Simulation summary

GeC11 in P-6m2; rev-vdW-DF2; density of states N(E) averaged over approximately EF ± 0.4 eV 0.040 states/eV per atom
copper zinc lead sulfide (Cu2ZnPbS4) in I-42m, no. 121; PET-OMAD-S (machine-learned potential); E_form -0.38 eV/atom
spinel ZnGa2O4 in Fd-3m, no. 227; SevenNet-l3i5 (machine-learned potential); cell volume per atom 10.8 Å³ per atom
indium gallium telluride (InGaTe2) in P-3m1, no. 164; PBE+D3(BJ); wavenumber of the lowest-lying optical phonon at the Brillouin zone centre (negative if imaginary) 18.81 cm-1
Bi2Sb2Se3Te3 in Pm, no. 6; PBE0@PBE; calculated band gap Eg 0.73 eV
gallium phosphide (GaP), at 4 gigapascals; HSE06@PBE; calculated band gap Eg 2.24 eV [experiment: GaP (zincblende, F-43m) at ambient pressure: band gap 2.25 eV (indirect)]
NaLaZr2O6 in P4/mmm; PBEsol (remark: doubtful); effective mass of electrons 0.58 m_e
hafnium niobium nitride (Hf3NbN4) in Cmmm, no. 65; PET-OMAD-S (machine-learned potential); E_form -1.76 eV/atom
RbMnSbO4 in Pnma, no. 62; r²SCAN; calculated E_CBM − E_VBM over the mesh k-points only (may exceed the true Eg, taken as 0 if below 0.1 eV) 1.04 eV
MgSiP2O8 in Amm2; r²SCAN; calculated lowest direct band-gap energy E_dir 4.477 eV
ZrTiN2 in P4/mmm; PBE; cell volume per atom 11.0 Å³ per atom
LiZnPS4 in I-4; SevenNet-l3i5 (machine-learned potential); cell volume per atom 22.0 Å³ per atom [experiment: volume 20.96 Å³/atom (diffraction)]